Simulation summary

DFT-PBE predicts that cadmium vanadium oxide (Cd<sub>2</sub>V<sub>2</sub>O<sub>7</sub>) [Fd-3m, cubic] (keeping the Cd<sub>2</sub>Ta<sub>2</sub>O<sub>7</sub> lattice) has a calculated electronic band gap of 1.25 eV.
Measurements on AlTaO4 (C2/m) find a volume of 11.73 Å³/atom (diffraction). PET-OMat-S+D3(BJ) (machine-learned potential) gives aluminum tantalum oxide (AlTaO<sub>4</sub>) [C2/m, monoclinic] a V/N of 11.9 Å^3/atom.
DFT-PBEsol predicts that MgSnN2 [P3m1] has a Hill shear modulus of 56.69 GPa, an isotropic Young's modulus in the Voigt–Reuss–Hill (VRH) scheme of 147.2 GPa, an elastic tensor component C<sub>11</sub> of 214.6 GPa, an elastic tensor component C<sub>12</sub> of 94.67 GPa, an elastic tensor component C<sub>13</sub> of 70.87 GPa and an elastic tensor component C<sub>33</sub> of 198.0 GPa.
DFT (r2SCAN) gives indium gallium aluminum nitride (InGa<sub>3</sub>Al<sub>2</sub>N<sub>6</sub>) [Cm, monoclinic] ((001) biaxial strain, ε<sub>∥</sub> = +2%, ε<sub>⊥</sub> = 0) a conduction-band effective mass of 0.20 m_e.
DFT-PBEsol gives Mn<sub>2</sub>FeCo intermetallic [P4/mmm, tetragonal] (uniaxial strain ε = +1% along [001]) an a-axis lattice constant of 2.776 Å, a c of 5.649 Å, a density of 8.567 g/cm^3, a mean nearest-neighbor separation of 2.413 Å, a shortest bond length from Fe to its first coordination sphere of 2.408 Å and a longest Fe–X distance (X = first-shell neighbor) of 2.408 Å.
Experimentally, NiO (R-3m) has a band gap of 3.5 eV (4 K, optical reflectivity). PBEsol+U gives nickel oxide (NiO) [R-3m, rhombohedral] a calculated electronic band gap of 3.00 eV.
Experiment gives CdS (F-43m) a band gap of 2.4 eV (zincblende, 300 K, direct). GLLB-SC gives zinc-blende CdS [F-43m] a calculated E<sub>g</sub>^dir of 2.231 eV.
As measured, Ti (P63/mmc) has a Poisson's ratio of 0.321 (isotropic), a longitudinal speed of sound of 6130 m/s (293 K) and a transverse speed of sound of 3182 m/s, or 3.182 km/s (293 K). As measured, Ti (hcp, P63/mmc) has a Debye temperature of 420 K (determined near 4 K). DFT-PBE gives Ti [Fm-3m, cubic] an elastic tensor component C<sub>44</sub> of 54.19 GPa, a polycrystalline Poisson's ratio ν (Hill average) of 0.361, a longitudinal sound speed in the polycrystalline material of 5.790 km s⁻¹, a transverse wave speed c<sub>T</sub> in a polycrystalline solid of 2.702 km s⁻¹ and a Debye temperature Θ<sub>D</sub> from the average sound velocity of 348.9 K.